Calculated properties

| crystal | symmetry | system | functional | remark | result | measured |
|---|---|---|---|---|---|---|
| rhombohedral perovskite LaAlO3 | - | - | HSE | - | bulk modulus B 200 GPa | bulk modulus 190 GPa |
| Sm4GaSbS9 | Aea2 | using the r²SCAN-relaxed structure | HISS | 4f levels left out | theoretical min. direct gap 3.53 eV | band gap 2.23 eV (orthorhombic) |
| delta-YH2 | Fm-3m | - | optB86b-vdW | - | E_f -0.8 eV atom⁻¹ | formation enthalpy -225 kJ/mol |
| face-centered cubic Ni | - | - | r²SCAN, Reuss's bound at 300 K | - | bulk modulus B 208 GPa | bulk modulus 188 GPa (fcc, 0 K) |
| iridarsenite (IrAs2) | P2_1/c | - | r²SCAN | - | cell volume per atom 18 Å³/atom | volume 17.34 Å³/atom (diffraction) |
| Cr3B4 | Immm | - | r²SCANh | - | unit-cell edge length a 2.920 Å; b 3.108 Å; c-axis length 12.915 Å | a = 2.952, b = 2.986, c = 13.02 Å (diffraction, on the paper's own axes) |
| Ag2VI3O11 | Pbca | r2SCAN+rVV10 optimized structure | HSE06 with spin-orbit coupling | - | theoretical band-gap energy 2.0 eV | - |
| CsCl-type ScPt | - | - | MACE-MPA-0 (a learned potential that was trained on PBE), at its own relaxed structure and not DFT's | - | cell volume per atom 18 Å³/atom | volume 17.48 Å³/atom (diffraction) |